Calculated properties

| crystal | symmetry | case | experiment | functional | result |
|---|---|---|---|---|---|
| Cs2SnI3Br | I4mm | - | - | DFT-PBEsol | average volume per atom 49 Å3/atom |
| GeSiC | P3m1 | - | - | hybrid DFT (HSE06) | computed VBM–CBM gap 0.0 eV |
| TaAg2In | P4mm | - | - | DFT (r2SCAN) | crystallographic density Dx 11.62 g/cm3; average nearest-neighbor distance ⟨dNN⟩ 2.916 angstrom; lattice parameter along the a axis 2.964 angstrom; length of lattice vector c 8.320 angstrom; average of the 12 shortest interatomic distances from the Ta site 2.960 angstrom |
| rutile GeO2 | P42/mnm | +0.8% uniaxial strain along [110] | unstrained GeO2 (rutile, P42/mnm): band gap = 4.6 eV (single crystal, spectroscopic ellipsometry) | hybrid DFT (HSE06) | computed Eg^dir 3.641 eV |